When SnO2 (space group I4/m) is calculated with r²SCAN+U+rVV10, the volume per atom is 14.9 A^3/atom. Measurements on SnO2 (P42/mnm) find a volume of 11.91 Å³/atom (diffraction). When chromium niobium oxide (Cr2NbO6) (space group Pbcn) is calculated with r²SCAN+U, the volume per atom is 10.2 A^3/atom. We ran r²SCAN on Li2Hf2NbN5 (space group Cmcm) (no spin) and found that its volume per atom is 11.2 A^3/atom. We ran r²SCAN+rVV10 on molybdenum cobalt palladium phosphide (MoCoPd3P5) (space group P21) and found that its volume per atom is 14.9 A^3/atom. We ran r²SCAN on Co2VSi (space group Fm-3m) and found that its volume per atom is 11.1 A^3/atom. When silver mercury indium telluride (AgHg2InTe4) (space group I-4) is calculated with r²SCAN+rVV10, the volume per atom is 34.1 A^3/atom. When strontium gold antimonide (SrAuSb) (space group F-43m) is calculated with r²SCAN+rVV10, the volume per atom is 28.2 A^3/atom. In experiments on SrAuSb (P63/mmc), the volume is 27.40 Å³/atom (diffraction). When magnesium technetium oxide (Mg6TcO8) (space group Fm-3m) is calculated with r²SCAN, the volume per atom is 10.1 A^3/atom. We ran r²SCAN+rVV10 on Bi2PN (space group Cmc21) and found that its volume per atom is 25.3 A^3/atom. We ran r²SCAN on platinum carbide (Pt3C) (space group C2/m) and found that its volume per atom is 14.2 A^3/atom. We ran r²SCAN on the Y-V-Ni compound Y4V5Ni3 (space group R-3m) and found that its volume per atom is 18.2 A^3/atom. When cobalt gallium antimonide (CoGaSb2) (space group P-1) is calculated with r²SCAN+rVV10, the volume per atom is 21.2 A^3/atom.